Calculated properties

Ge4SSeTe2 in Fmm2 | r2SCAN | average volume per atom 25.4 A^3/atom
K2NiF4-type Ca2GeO4 in No. 139, -1.5% isotropic strain within the (001) plane | rigid-ion Morse (force field) | average volume per atom 11.5 A^3/atom [expt.: unstrained Ca2GeO4 (Pnma): volume = 14.46 Å³/atom (295 K, diffraction)]